Computed values

VAsP in Pnma / PBE / unit cell dimension a 6.513 Å / lattice parameter b 3.298 Å / c-axis lattice parameter 8.039 Å
MnFePtCo in P4mm / PBE / unit cell dimension a 2.894 Å / c-axis lattice parameter 6.305 Å / crystal density 11.47 g/cm3 / average distance from each atom to its closest neighbor 2.528 Å
Cu4AlGa3O8 in P-3m1, +1.2% biaxial strain in the (0001) plane / PBE / unit cell dimension a 3.021 Å / c-axis lattice parameter 22.97 Å / crystal density 5.654 g/cm3 / average distance from each atom to its closest neighbor 1.907 Å / minimum first-shell coordination distance d_min of Ga 2.020 Å / longest Ga bond length in the first coordination shell 2.020 Å
Cs2SnI6 (cesium tin(IV) iodide) in Fm-3m / PBE / unit cell dimension a 12.05 Å / crystal density 4.353 g/cm3 / average distance from each atom to its closest neighbor 3.211 Å / minimum first-shell coordination distance d_min of Sn 2.911 Å / longest Sn bond length in the first coordination shell 2.911 Å; vs experiment: a = 11.628 Å (293 K, diffraction)
HfNb4N5 in I4/mmm, at 6 gigapascals / PBE / unit cell dimension a 3.104 Å / c-axis lattice parameter 22.43 Å / crystal density 9.528 g/cm3 / average distance from each atom to its closest neighbor 2.190 Å / minimum first-shell coordination distance d_min of Nb 2.192 Å / longest Nb bond length in the first coordination shell 2.390 Å
AuAg in R-3m, starting from the R-3m structure / PBE / unit cell dimension a 2.913 Å / c-axis lattice parameter 29.13 Å / crystal density 14.19 g/cm3 / average distance from each atom to its closest neighbor 2.913 Å / smallest separation between any gold atom and another atom 2.913 Å
Ba2SrTi3O9 in Cmmm, -2.4% strain applied along the [010] axis / PBE / unit cell dimension a 5.674 Å / lattice parameter b 16.52 Å / c-axis lattice parameter 4.021 Å / crystal density 5.726 g/cm3 / average distance from each atom to its closest neighbor 2.132 Å / minimum first-shell coordination distance d_min of Ba 2.759 Å
Fe3TlSe3 in P63/m, spin polarization neglected / PBE / unit cell dimension a 8.915 Å / c-axis lattice parameter 4.114 Å / crystal density 7.140 g/cm3 / average distance from each atom to its closest neighbor 2.529 Å